{"compound": "AgI₃Na₂", "space_group": "Immm, orthorhombic", "method": "DFT (LDA)", "⟨ε_∞⟩": 4.561, "long-wavelength index of refraction (isotropic average)": 2.136}
{"compound": "GeMnRhTi", "space_group": "F4̄3m, cubic", "system": "lattice parameters set to TiMnRhSn values", "method": "SCAN", "remark": "doubtful", "net spin moment [Bohr magnetons per atom]": 0.7}
{"compound": "Gadox (Gd₂O₂S)", "method": "HISS", "volume [Å³ per atom]": 17, "lab value": "volume 17.15 Å³/atom (293 K, diffraction)"}
{"compound": "AlCaLa₂", "space_group": "P4/mmm, tetragonal", "method": "WC", "electronic DOS in a window of about ±0.2 eV centered on the Fermi energy [states/eV per atom]": 1.574, "average band velocity magnitude at E_F [10⁵ m/s]": 2.296}
{"compound": "CoSiTi", "space_group": "P4/nmm, tetragonal", "method": "HSE12s", "volume [Å³ per atom]": 13}
{"compound": "FGdO", "space_group": "R3̄m, rhombohedral", "method": "WC", "maximum spin magnetic moment on a single atom [μB]": 6.905}
{"compound": "TiAu2Zn", "space_group": "P4/mmm", "method": "MACE-MPA-0 (machine-learned potential)", "G_VRH [GPa]": 38.92, "Hill Young's modulus E_H [GPa]": 105.4, "c11 [GPa]": 137.7, "c12 [GPa]": 101.3, "c13 [GPa]": 114.4, "c33 [GPa]": 171.3}
{"compound": "AuNSr₂", "space_group": "R3̄m, rhombohedral", "method": "PET-MAD-S 1.6 (machine-learned potential)", "remark": "without LO-TO splitting", "highest phonon wavenumber at q = 0 (without LO–TO splitting) [cm-1]": 349}
{"compound": "Ag₂MnPbTe₄", "space_group": "I4̄2m, tetragonal", "method": "PBEsol+DMFT", "largest long-lived d-shell local moment in the paramagnetic state [μB]": 4.212, "largest unscreened (instantaneous) d-shell local moment [μB]": 4.279}
{"compound": "Ca₆Se₈Zr", "space_group": "Fm3̄m, cubic", "system": "ε_biax = +2.4% in the (111) plane", "method": "DFT-r2SCAN", "volume [Å³ per atom]": 28}
{"compound": "ordered SrSe₂.₅S₀.₅", "space_group": "P1, triclinic", "method": "DFT-r2SCAN", "formation energy from the elements [eV per atom]": -1.1}
{"compound": "AuBa₂N", "space_group": "R3̄m, rhombohedral", "method": "CAM-B3LYP", "computed minimum direct energy gap [eV]": 3.915}